DFT results

compound & space group & case & theory & atomic volume [Å³/atom] & expt. \\
\hline
DyGa & Cmcm & - & r2SCAN & 24 & volume = 24.02 Å³/atom (diffraction) \\
GeB31N32 & Imm2 & - & r²SCAN+rVV10 & 9 & - \\
Cu15Te8 & P3m1 & - & r2SCAN & 19 & - \\
TiV2B & Cmcm & non-spin-polarized & r2SCAN & 12 & - \\
M'-type LuTaO4 & - & - & r2SCAN & 12 & volume = 11.92 Å³/atom (diffraction) \\
Pd3Te2 & Cmcm & - & r2SCAN & 20 & - \\
MnSn2 & I4/mcm & - & r2SCAN & 21 & volume = 19.94 Å³/atom (157 K, diffraction) \\
InTe & P63/mmc & - & r2SCAN & 38 & InTe (Fm-3m): volume = 29.22 Å³/atom (diffraction) \\
Ta2Au & P42/mnm & - & r2SCAN & 18 & - \\
LaB2C2 & P4/mbm & no spin & r2SCAN & 12 & LaB2C2 (P4/mbm): volume = 11.55 Å³/atom (diffraction) \\
Bi3Te4 & R-3m & - & optB86b-vdW & 34 & - \\
HgIn2Se4 & I-4 & - & r²SCAN+rVV10 & 29 & volume = 28.00 Å³/atom (diffraction) \\
Au3TiTe4 & P-43m & - & r²SCAN+rVV10 & 29 & - \\
NdCuSb2 & P4/nmm & - & r2SCAN & 24 & volume = 23.15 Å³/atom (diffraction) \\
tetragonal Nb3Si & - & - & revTPSS & 17 & volume = 16.95 Å³/atom (diffraction) \\
GaOF & P41212 & - & r2SCAN & 11 & - \\
Tc2Ge & I4/mmm & - & r2SCAN & 14 & - \\
Pd4PbAs3 & Imm2 & - & r2SCAN & 18 & - \\
AgCuAl2O4 & P-6m2 & - & r²SCAN+rVV10 & 10 & - \\
BaAuSn3 & I4mm & - & r2SCAN & 29 & volume = 27.75 Å³/atom (293 K, diffraction) \\
TaSn2 & Fddd & - & LDA & 21 & volume = 22.04 Å³/atom (diffraction) \\
Bi16Sc15AsO48 & R3 & - & r²SCANh & 14 & - \\
TlLaP2Se6 & P21/c & - & r2SCAN & 28 & - \\
Ti2MoGe2 & P4/mbm & - & r2SCAN & 16 & - \\